bismuth antimonide in #160 by PBE+D3(BJ) -> volume 32.9 Å³/atom
WReSe₄ in #187, at 3 GPa by PBE+D3(BJ) -> volume 18.6 Å³/atom
nickel trialuminide in #166, (0001) in-plane biaxial strain of +0.75% by CHGNet 0.3.0 (machine-learned potential) -> volume 14.5 Å³/atom
RuTaCN in #186 by SevenNet-l3i5 (machine-learned potential) -> energy of formation -0.13 eV/atom
Al₄NbC₄ in #164 by SevenNet-0 (machine-learned potential) -> energy of formation -0.22 eV/atom
AlHf2NbO8 in Cmm2 by GGA-PBE -> hole mass (harmonic mean over directions) 1.922 m_e
elemental sodium in #229 by GGA-PBEsol -> density of states within about 0.2 eV of the Fermi level 0.449 states/eV per atom, mean Fermi velocity 10.93 10⁵ m/s, shear modulus (Hill average) 2.79 GPa, Young's modulus (Hill average) 7.50 GPa, elastic constant C11 8.81 GPa, elastic constant C12 7.48 GPa; vs measured: shear modulus = 2.1 GPa (Voigt-Reuss-Hill average of measured elastic constants), Young's modulus = 6.8 GPa (bcc), C11 = 7.3 GPa (300 K), C12 = 6.22 GPa (cubic, single crystal, 299 K)
SnSiO4 in P2, +1% biaxial strain in the (001) plane by GGA-PBEsol -> lattice constant a 5.810 Å, lattice constant b 5.035 Å, lattice constant c 9.274 Å, density 3.873 g/cm³, mean distance to the nearest neighbour 1.716 Å, shortest distance from O to its first shell of neighbours 1.614 Å
Lu₂FeAl₃ in #166 by GGA-PBE -> energy of formation -0.42 eV/atom
B2 NiMn in Pm-3m, +1% biaxial strain in the (001) plane by GGA-PBE -> density 7.543 g/cm³, mean distance to the nearest neighbour 2.533 Å, shortest distance from Mn to its first shell of neighbours 2.533 Å, longest distance from Mn to its first shell of neighbours 2.533 Å, strain normal to the (001) plane -1.554 %
Cs₂PbSnBr₅Cl in #38 by GGA-PBEsol -> lattice constant a 5.841 Å, lattice constant b 11.65 Å, lattice constant c 11.37 Å, density 4.409 g/cm³, mean distance to the nearest neighbour 3.064 Å
BeSnCTe in #24, at 1.5 GPa by GGA-PBEsol (remark: doubtful) -> density of states within about 0.2 eV of the Fermi level 0.184 states/eV per atom
WTiSi₂ in #26, +3% biaxial strain parallel to (001), zero out-of-plane strain by GGA-PBEsol -> density of states within about 0.2 eV of the Fermi level 0.727 states/eV per atom, energy relative to the unstrained cell 34.89 meV/atom, mean in-plane stress, positive in tension 12.48 GPa
ordered Sn₀.₄Ge₀.₆ in #166, (0001) in-plane biaxial strain of -0.8% by GGA-PBE -> volume 28.4 Å³/atom
Sr2TiSnO6 in P4/mmm, +0.5% uniaxial strain along [100] by rigid-ion Morse (force field) -> volume 12.8 Å³/atom
ordered SnSe₀.₅S₁.₅, atomically thin sheet, +0.75% in-plane biaxial strain by HSE06@PBE -> electron affinity 5.12 eV